- tetragonal Ag₆GeSO₈ (space group #141), (001) in-plane biaxial strain of -0.5%: PBEsol computed electronic band gap 0.00 eV
- La2CI2 (space group P-3m1), on the lattice of Y2CI2: rev-vdW-DF2 computed electronic band gap 0.00 eV
- corundum-type Mg₄Ta₂O₉, (0001) in-plane biaxial strain of -1.5%: B3LYP computed electronic band gap 6.42 eV
- PbO2 (space group I41/amd), +1% biaxial strain in the (100) plane: HSE06 computed electronic band gap 0.63 eV; vs measured: unstrained PbO2 (β, P42/mnm): optical gap = 1.7 eV
- Ir6NiRu (space group Cmmm), +2.4% biaxial strain in the (001) plane: OFR2 computed electronic band gap 0.00 eV
- Pb4STe3 (space group R-3m): HSE06 computed electronic band gap 0.83 eV
- Mg2In2Se3Te2 (space group P-3m1): HSE06+D3(BJ) computed electronic band gap 2.02 eV
- cubic Sr₂CdSeO₆ (space group #225): HSE06 computed electronic band gap 2.27 eV
- monoclinic La₇YO₁₂ (space group #6), (001) in-plane biaxial strain of -0.8%: HSE06 computed electronic band gap 3.70 eV
- hexagonal PuF₃ (space group #194), +2.4% [112̄0] uniaxial strain, lateral dimensions fixed: HSE06 computed electronic band gap 3.72 eV
- rhombohedral Mg₂Zn₂S₃Se (space group #160): PBEsol computed electronic band gap 1.75 eV
- monoclinic VSnPtSe₆ (space group #8), AFM, alternating (010) planes: rVV10 computed electronic band gap 0.00 eV
- orthorhombic Zn₅Ir₆Al (space group #71), ε_[100] = +1%, uniaxial: vdW-DF computed electronic band gap 0.00 eV
- orthorhombic Co₄RuNiAl₂ (space group #65): r²SCAN-L computed electronic band gap 0.00 eV
- monoclinic Cd₃BeS₂Te₂ (space group #6), (001) in-plane biaxial strain of -1.5%: HSE06 computed electronic band gap 1.23 eV
- CFN (space group Imm2): LDA computed electronic band gap 5.63 eV
- monoclinic ordered SnSe₀.₂₅S₀.₇₅ (space group #8), Cm-ordered, unlike-pair fraction 40%: r²SCAN+rVV10 computed electronic band gap 0.39 eV; vs measured: SnSe0.25S0.75 (alloy, orthorhombic, Pnma): smallest direct gap = 1.2 eV (film, UV-Vis transmission)
- V2Ti2S5Se3 (space group Pm): HSE06+D3(BJ) computed electronic band gap 0.00 eV
- tetragonal Sr₂SiO₄ (space group #139): HSE06 computed electronic band gap 5.80 eV
- monoclinic HfZrVS₆ (space group #8), in the ferromagnetic phase: rVV10 computed electronic band gap 0.00 eV
- monoclinic InGa₂AlAs₄ (space group #6), ε_[100] = -1.5%, uniaxial: PBEsol computed electronic band gap 0.29 eV
- tetragonal KNaCdSnS₄ (space group #82): LAK computed electronic band gap 2.81 eV
- tetragonal Ag₂ZnSiS₄ (space group #82), (001) in-plane biaxial strain of -4.5%: r²SCANh computed electronic band gap 2.82 eV; vs measured: unstrained Ag2ZnSiS4 (Pc): optical gap = 3.28 eV (at an unstated temperature, by diffuse reflectance spectroscopy)
- cubic V₃NiN (space group #221): HSE06 computed electronic band gap 0.00 eV
- LaY2Co2B2C3 (space group I4/mmm): PBEsol+DMFT computed electronic band gap 0.00 eV
- β-SnS (space group Cmcm), -1% biaxial strain in the (010) plane: HSE06 computed electronic band gap 0.48 eV; vs measured: unstrained SnS (orthorhombic layered, Pnma): band gap = 1.15 eV (80 K, optical absorption)
- orthorhombic Bi (space group #62), at a pressure of 2 GPa: optPBE-vdW computed electronic band gap 0.00 eV; vs measured: Bi (phase not stated): band gap = 0.8 eV (monolayer, planar honeycomb bonded to SiC(0001), topologically nontrivial gap)
- CeY3Rh4P4 (space group C2), -1% biaxial strain in the (001) plane: HSE06 computed electronic band gap 0.00 eV
- Pb2CdZnO2S2 (space group P3m1): HSE06 computed electronic band gap 2.87 eV
- hexagonal Ca₉Te₂SeC₉ (space group #189): PBEsol computed electronic band gap 0.78 eV
- triclinic NbS₃, under +3% shear between [100] and [010]: rev-vdW-DF2 computed electronic band gap 0.18 eV; vs measured: unstrained NbS3 (P-1): band gap = 1.0 eV (photoconduction edge)
- cubic MgMn₃Te₄ (space group #215): HSE06 (remark: not the ground state) computed electronic band gap 1.82 eV